Simulation summary

Task: estimate the r2SCANh result for Ca32HfTi7N32 in P1, #1.
Answer: formation energy -1.35 eV atom⁻¹

Task: estimate the r2SCAN+U result for Li2CoTi4O4(AsO4)4 in P1, #1.
Answer: shear modulus of elasticity 52 GPa and Young's modulus 131 GPa

Q: What does r2SCAN+rVV10 give for Ni2HfGa(311) in Fm-3m, #225 (non-spin-polarized)?
A: The E_vac − EF is 4.37 eV.

Task: estimate the r2SCAN result for MgNbPt2 in Fm-3m.
Answer: ⟨γ⟩_Wulff 1.34 J/m², flatness of the equilibrium crystal shape 1, crystal elongation from the Wulff construction 1, equilibrium crystal shape (ECS) sphericity Ψ 0.93 and 5 nm particle formation energy -0.461 eV atom⁻¹

Q: What does r2SCANh give for Sr4Sn11MoO16 in P1, #1?
A: The formation energy is -1.74 eV atom⁻¹.

Q: What does r2SCAN give for Ag7CuCr8Hf8S32 in Fmm2, #42 (gap: HSE06, wavelength: 589, thickness: 500)?
A: The computed Kane energy EP of the lowest direct interband transition is 0.62 eV.

Q: What does r2SCAN give for MnVO4 in Cmcm, #63?
A: The density is 3.97 g/cc, the decomposition energy (negative if stable) is 26 meV atom⁻¹ and the E_coh is 5.54 eV atom⁻¹.

Task: estimate the r2SCAN result for Ir32In15B32P(110) in C2/m, #12.
Answer: surface energy 1.19 J/m²

Q: What does G0W0@r2SCAN give for Ba3Sn2O7 in I4/mmm (start: r²SCAN)?
A: The lowest direct QP gap from one-shot GW starting from r2SCAN is 4.39 eV and the ΔEg (direct minus fundamental, G0W0 from r²SCAN) is 0.33 eV.

Task: estimate the r2SCAN result for TlCu2S2 in I4/mmm.
Answer: mean atomic volume 19.2 Å^3/atom
In the lab, it shows a volume of 19.09 Å³/atom (diffraction).

Task: estimate the r2SCAN result for Ti5Sn3(0001) in P63/mcm, #193.
Answer: adsorption energy of intact H2O (r²SCAN) -1.00 eV

Q: What does r2SCAN give for Fe6Ga2B(111) in Fm-3m, #225?
A: The E_vac − EF is 4.68 eV.

Task: estimate the r2SCAN result for NiAs-type nickel monotelluride.
Answer: mean atomic volume 18.6 Å^3/atom
As measured, NiTe (P63/mmc) has a volume of 18.15 Å³/atom (diffraction).

Task: estimate the an estimate of Ce³⁺'s light (r2SCAN+U ΔSCF and a learned potential's force constants) result for Sr2Hf3O8 in C2/m.
Answer: estimated Ce³⁺ Stokes shift 0.50 eV and estimated FWHM of each of the two Ce³⁺ emission bands at 300 K 294 meV

Q: What does r2SCAN+U ΔSCF, scaled to measurement give for Cs2RbYBr6 in Fm-3m, #225?
A: The predicted lowest Ce³⁺ 4f → 5d excitation energy is 3.52 eV.

Task: estimate the PBEsol result for Ti3B2 in P4/mbm, #127.
Answer: density 4.79 g/cc, decomposition energy (negative if stable) 87 meV atom⁻¹ and density of states at the Fermi level 1.17 per eV per atom

Task: estimate the r2SCAN+rVV10 result for a neutral In vacancy in BiInTe in Pnma (In-rich).
Answer: formation energy 1.61 eV

Task: estimate the r2SCAN+rVV10 result for the Cu_i defect in MgZn2Te3 in Cc, #9 (remark: may include the filling of a band).
Answer: Eb of one added Cu atom -2.49 eV

Task: estimate the PBEsol result for Nb6RuPd in Pm-3, #200.
Answer: mean atomic volume 16.8 Å^3/atom

Task: estimate the r2SCAN result for MgCoNi in Imma, #74.
Answer: formation energy -0.07 eV atom⁻¹

Q: What does r2SCAN give for CaSmGa(10-12) in P63/mmc, #194?
A: The E_vac − EF is 3.09 eV.

Q: What does r2SCAN give for CaSiTeO6 in P312, #149?
A: The computed band gap volume deformation potential is -4.69 eV, the hydrostatic pressure coefficient of Eg is 40.2 meV per GPa and the computed derivative of the smallest direct bandgap with respect to ln V is -5.52 eV.

Task: estimate the r2SCAN result for FeNiPt2 in P4/mmm, #123.
Answer: maximum local magnetic moment 3.49 Bohr magnetons, volume magnetization μ0M 1.11 T, magnitude of the spin polarisation P at the Fermi energy 52 % and energy by which FM order is favored over the best competing order 36 meV per magnetic atom

Task: estimate the r2SCAN result for NaNbO2 in P63/mmc (remark: no self-trapped carrier was found).
Answer: stabilisation energy of the self-trapped hole relative to the delocalised hole 0.00 eV

Task: estimate the r2SCAN result for Y2Ni5Cu5 in Pmmm.
Answer: density 7.93 g/cc, decomposition energy (negative if stable) 0 meV atom⁻¹, E_coh 4.49 eV atom⁻¹ and density of states at the Fermi level 0.56 per eV per atom

Q: What does r2SCAN give for Ba3Fe2O6 in I4/mmm, #139?
A: The density is 6.02 g/cc, the decomposition energy (negative if stable) is -17 meV atom⁻¹ and the E_coh is 5.39 eV atom⁻¹.

Q: What does r2SCAN give for the (113) surface of Nb5Cu in Cmmm?
A: The E_vac − EF is 4.46 eV.

Task: estimate the r2SCAN+rVV10 result for CaY in R-3m, #166.
Answer: bulk modulus K 29 GPa

Q: What does r2SCAN give for SrCuBi(10-13) in P63/mmc, #194?
A: The surface energy is 0.73 J/m².

Task: estimate the r2SCAN result for Ta7Cr in R-3m, #166.
Answer: mean E_vac for a set of vacancies 2.78 eV

Task: estimate the RPBE result for LaSn2 in Cmmm (compare: mixture).
Answer: RPBE equilibrium volume 30.28 Å^3/atom and RPBE formation energy -0.630 eV atom⁻¹

Task: estimate the r2SCAN result for Cu2MoO4 in P-1, #2.
Answer: bulk modulus K 60 GPa